{"compound": "RbLa(CO3)2", "space_group": "R-3m", "method": "r2SCAN", "formation energy per atom [eV per atom]": -2.26}
{"compound": "Tl2HgCd2Te4", "space_group": "C2/c, monoclinic", "method": "r2SCAN+rVV10", "bulk modulus B_0 [GPa]": 27}
{"compound": "BaCuFeS3", "space_group": "Ama2, orthorhombic", "system": "transition: Néel", "method": "r2SCAN fit to orders, Monte Carlo", "T_N from exchange constants fitted to spin-configuration energies [K]": 437}
{"compound": "Ba2TiPoO6", "space_group": "Pmmn, orthorhombic", "method": "HSE06 with spin-orbit coupling", "difference between the direct and fundamental band gaps (HSE06+SOC) [eV]": 0.00, "spin–orbit lowering of the HSE06 gap E_g [eV]": 0.64}
{"compound": "VNi8", "space_group": "I4/mmm, tetragonal", "method": "r2SCAN+rVV10", "total magnetic moment per atom [μB per atom]": 0.31}
{"compound": "CoFe2SiN4", "space_group": "I-42m, tetragonal", "method": "r2SCAN", "cell volume per atom [Å³/atom]": 10.5}
{"compound": "Ti3B2C2", "space_group": "R-3m, rhombohedral", "method": "r2SCAN+rVV10", "cell volume per atom [Å³/atom]": 9.4}
{"compound": "RbCd4Tl", "space_group": "Cmcm, orthorhombic", "method": "the learned potential PET-MAD, at its own relaxed structure and not DFT's", "volume after relaxation with a machine-learning potential only [Å³/atom]": 29.28, "formation energy E_f from a purely MLIP-based relaxation [eV per atom]": -0.090, "E_hull (ML potential only, no DFT relaxation) [meV per atom]": 30}
{"compound": "Rb5SbO4F2", "space_group": "Amm2", "method": "r2SCAN+rVV10", "formation energy per atom [eV per atom]": -2.11}
{"compound": "mercury(II) fluoride", "space_group": "P4/nmm, tetragonal", "method": "PBE", "mass density [g/cm³]": 9.05, "E_hull (compound itself excluded from the hull) [meV per atom]": 52, "crystal binding energy relative to isolated atoms [eV per atom]": 2.18, "experimental value": "HgF2 (Fm-3m): cohesive energy = 2.25 eV per atom (heats of formation)"}
{"compound": "Pt2ZrAl", "space_group": "P6_3/mmc, hexagonal", "method": "r2SCAN", "bulk modulus of elasticity [GPa]": 192, "shear modulus μ [GPa]": 72, "tensile modulus [GPa]": 191}
{"compound": "Os3As4Te2", "space_group": "Pnnm, orthorhombic", "method": "r2SCAN+rVV10", "O2 mass uptake (step 1) [%]": 4.3}
{"compound": "CsLaCdTe3", "space_group": "Cmcm, orthorhombic", "method": "r2SCAN, averaged at 300 K", "mean hole effective mass m_h* [m0]": 0.78}
{"compound": "CaZn2Ge2", "space_group": "I4/mmm, tetragonal", "method": "r2SCAN+rVV10", "total magnetic moment per atom [μB per atom]": 0.00}
{"compound": "YWO4Br", "space_group": "P-1", "system": "compare: mixture", "method": "PBEsol", "volume calculated with the PBEsol functional [Å³/atom]": 17.70, "E_form at the PBEsol level [eV per atom]": -2.553}
{"compound": "FeGeF8", "space_group": "C2/m, monoclinic", "system": "transition: Néel", "method": "r2SCAN+U fit to orders", "paramagnetic Curie temperature θ_p by total-energy mapping of magnetic orders [K]": -29, "magnon bandwidth from energy mapping [meV]": 4, "spin-wave velocity (total-energy mapping) [km/s]": 2.1}
{"compound": "Cs4AuCl3", "space_group": "Pm-3m, cubic", "method": "r2SCAN", "cell volume per atom [Å³/atom]": 44.1}
{"compound": "GaMoO3", "space_group": "R-3, rhombohedral", "system": "transition: Néel", "method": "r2SCAN linear response", "paramagnetic Curie temperature θ_p from linear-response theory [K]": -2528, "magnon bandwidth from linear-response theory [meV]": 415, "spin-wave speed c from linear-response exchange parameters [km/s]": 138.1}
{"compound": "Na3Fe2N4", "space_group": "Pnma, orthorhombic", "method": "HSE06", "E_g^HSE06 [eV]": 0.00}
{"compound": "Be2H2(NH2)Br", "space_group": "C2", "method": "r2SCAN+rVV10", "exfoliation energy normalised by in-plane area [meV/Å^2]": 26.2}
{"compound": "vanadium(II) fluoride", "space_group": "Pbcn, orthorhombic", "method": "r2SCAN+U+rVV10", "cell volume per atom [Å³/atom]": 12.1, "experimental value": "VF2 (P42/mnm): volume = 12.44 Å³/atom (diffraction)"}
{"compound": "Rb2ReCl6", "space_group": "Fm-3m, cubic", "method": "r2SCAN+rVV10", "mass density [g/cm³]": 3.92, "E_hull (compound itself excluded from the hull) [meV per atom]": -121, "crystal binding energy relative to isolated atoms [eV per atom]": 3.62}
{"compound": "calcium silicon nitride", "space_group": "I-42d, tetragonal", "method": "DD-RSH-CAM", "computed energy by which the lowest direct gap exceeds the band gap with the DD-RSH-CAM functional [eV]": 0.20}
{"compound": "Co19O20", "space_group": "P1", "method": "r2SCAN+U", "mass density [g/cm³]": 5.06, "E_hull (compound itself excluded from the hull) [meV per atom]": 67}
{"compound": "Y2InAs", "space_group": "Pmmn, orthorhombic", "method": "r2SCAN", "maximum atomic magnetic moment μ_max [μ_B]": 0.15, "spontaneous magnetization [T]": 0.02, "absolute spin polarisation at the Fermi level [%]": 1, "energy advantage of parallel spin alignment over the best alternative arrangement [meV per magnetic atom]": 23}
{"compound": "LuThNbO6", "space_group": "Imm2", "method": "r2SCAN", "mass density [g/cm³]": 9.05, "E_hull (compound itself excluded from the hull) [meV per atom]": 206, "crystal binding energy relative to isolated atoms [eV per atom]": 7.23}
{"compound": "tetraphosphorus octoxide", "space_group": "C2/c, monoclinic", "method": "PBE+D3", "cell volume per atom [Å³/atom]": 14.0}
{"compound": "rubidium graphite", "space_group": "Fddd, orthorhombic", "method": "r2SCAN+rVV10", "total magnetic moment per atom [μB per atom]": 0.00}
{"compound": "Rb4K2Fe2O5", "space_group": "C2/m", "method": "r2SCAN", "computed smallest direct band-gap energy E_g,dir [eV]": 1.94}
{"compound": "SrMgPt", "space_group": "Pnma, orthorhombic", "method": "r2SCAN", "mass density [g/cm³]": 7.07, "E_hull (compound itself excluded from the hull) [meV per atom]": -47, "crystal binding energy relative to isolated atoms [eV per atom]": 3.86, "N(E_F) [per eV per atom]": 0.31}
{"compound": "SrB8O7N4", "space_group": "C2, monoclinic", "method": "r2SCAN", "formation energy per atom [eV per atom]": -2.18}
{"compound": "Rh7Al6", "space_group": "R-3m", "method": "r2SCAN", "cell volume per atom [Å³/atom]": 13.4}